PBE0 predicts that BiKF6 in Fm-3m, cubic has an E_f of -2.27 eV atom⁻¹.
HSE gives Li2BF5 in I41/amd, tetragonal a calculated band-gap energy of 10.09 eV.
r²SCAN gives VTiS2 in P63/mmc, hexagonal a density ρ of 4.47 g/cm3, a cohesive energy per atom of 5.25 eV atom⁻¹ and a N(EF) of 0.18 per eV per atom.
r²SCAN predicts that EuRu2P2 in I4/mmm has a volume of 17.4 Å^3/atom.
HSE predicts that BiTiSbO6 in P312 has a calculated smallest valence-to-conduction band separation at the same k-point of 3.09 eV.
HSEsol predicts that In2BaTe4 in Cccm, orthorhombic has a net magnetization of 0.00 μB/atom.
r²SCAN+rVV10 gives MnCd2BaTe4 in P3121, trigonal an E_f of -0.87 eV atom⁻¹.
r²SCAN+U gives MnCsPO4 in R-3, rhombohedral a largest atomic magnetic moment of 4.25 μB, a magnetization of 0.00 T and an E(lowest non-FM order) − E(FM) of -67 meV per magnetic atom.
r²SCAN gives Ti3Hf3Sb2As in P-62m, hexagonal a volume of 19.1 Å^3/atom.
r²SCAN gives TaLi4O4F in C2/m, monoclinic a density ρ of 5.32 g/cm3 and a cohesive energy per atom of 5.40 eV atom⁻¹.
r²SCAN+U gives Zr2Fe2Li4O9 in P-1, triclinic a density ρ of 4.28 g/cm3 and a signed distance to the hull of all other phases (positive above) of 49 meV/atom.
r²SCAN predicts that NbTa3O6 in R-3, rhombohedral has a density ρ of 8.95 g/cm3 and a cohesive energy per atom of 7.29 eV atom⁻¹.
GGA-PBE gives PdBaTe in P63/mmc, hexagonal a density ρ of 6.90 g/cm3, a signed distance to the hull of all other phases (positive above) of 6 meV/atom, a cohesive energy per atom of 3.88 eV atom⁻¹ and a N(EF) of 0.01 per eV per atom.
r²SCAN gives K2Hf2O5 in Pnna an E_f of -3.12 eV atom⁻¹.
GGA-PBE gives Ga3Rh7 in C2/m, monoclinic an E_f of -0.37 eV atom⁻¹.
r²SCAN+rVV10 predicts that Ta4SiTe4 in Ibam, orthorhombic has a net magnetization of 0.00 μB/atom.
GGA-PBE gives CuMgTb in P-62m, hexagonal a volume of 21.6 Å^3/atom.
r²SCAN+U gives BaFe2As2O8 in P1, triclinic a density ρ of 5.03 g/cm3.
r²SCAN predicts that PdRhTe in Pnma has a density ρ of 10.23 g/cm3, a signed distance to the hull of all other phases (positive above) of 20 meV/atom, a cohesive energy per atom of 4.24 eV atom⁻¹ and a N(EF) of 0.53 per eV per atom.
HSE gives PbCaSr in F-43m, cubic an E_f of -0.61 eV atom⁻¹.
HSEsol predicts that AgNaCs2Br6 in I4/mmm, tetragonal has a net magnetization of 0.00 μB/atom.
r²SCAN+U gives Mo2K3Cl9 in R3, rhombohedral a calculated smallest valence-to-conduction band separation at the same k-point of 3.63 eV.
r²SCAN predicts that Fe2VGe in Fm-3m has a volume of 11.9 Å^3/atom.
r²SCAN+rVV10 predicts that EuI2 in Pnma, orthorhombic has a largest atomic magnetic moment of 6.95 μB, a magnetization of 0.74 T and an E(lowest non-FM order) − E(FM) of 2 meV per magnetic atom.
a fit to the RPA's screening (on r²SCAN's bands) gives orthorhombic BeSiN2 in Pna21 a range-separation parameter μ of 1.49 Å⁻¹.
r²SCAN gives AuGd in Cmcm, orthorhombic a volume of 24.5 Å^3/atom. In the lab, AuGd (Pm-3m) shows a volume of 23.19 Å³/atom (diffraction).
r²SCAN predicts that Li2(ClO2)(ClO4) in Pmn21 has an E_f of -0.69 eV atom⁻¹. Experiment gives LiClO3 (phase not stated) a formation enthalpy of -369 kJ/mol (298 K).
a learned potential, which relaxed it where DFT didn't predicts that Cu3CaP2 in P-3m1, trigonal has a volume of the structure optimised with an ML potential alone of 15.28 Å^3/atom, a formation energy of the structure optimised solely with a machine-learnt potential of -0.442 eV atom⁻¹ and an energy above hull after MLIP-only relaxation of 102 meV/atom.
GGA-PBE gives Rh4BaO8 in I4/m, tetragonal a net magnetization of 0.00 μB/atom.
r²SCAN+rVV10 gives Al(IO3)3 in P63 an E_f of -0.93 eV atom⁻¹.
r²SCAN+U predicts that Ba2CoO3 in C2/c has a net magnetization of 0.00 μB/atom.
r²SCAN+rVV10 gives Hg2Cu3S2Cl3 in Imm2, orthorhombic a net magnetization of 0.00 μB/atom.